Task: estimate the r2SCAN+D4 result for C₂₄H₁₂Cl₄N₄O₂S₈ (P-1) (under 1 GPa).
Answer: calculated Eg 0.00 eV

Task: estimate the BLYP result for In3AsSb2 (P-3m1) (-1.6% uniaxial strain along [0001]).
Answer: calculated Eg 0.00 eV

Task: estimate the HSE06 result for YAuSTe (R-3m).
Answer: calculated Eg 0.59 eV

Task: estimate the v2-sregTM result for Ga₂Mg₅Bi (I4/mmm) (ε_biax = -0.8% in the (001) plane).
Answer: calculated Eg 0.00 eV

Q: What does HSE06 give for Cu₄ZrSnSe₆ (Cm) (lattice fixed to that of Cu₄ZrSnS₆)?
A: The calculated Eg is 0.00 eV.

As measured, unstrained CuCNS (beta, hexagonal (rhombohedral), R3m) has a band gap of 3.6 eV (powder, UV-visible absorption).
Q: What does DSH give for beta-CuCNS (R3m) (+1.6% uniaxial strain parallel to [11-20])?
A: The calculated Eg is 4.67 eV.

Experimentally, N2 (Pa-3) has an optical gap of 8.5 eV (film, 6 K, VUV absorption).
Q: What does DD-r2SCANH give for N (P63/mmc) (+2% biaxial strain in the (0001) plane, other dimensions held)?
A: The calculated Eg is 14.66 eV.

Q: What does M05 give for CSe₂ (carbon diselenide) (Pbcn) (under 6 GPa)?
A: The calculated Eg is 2.36 eV.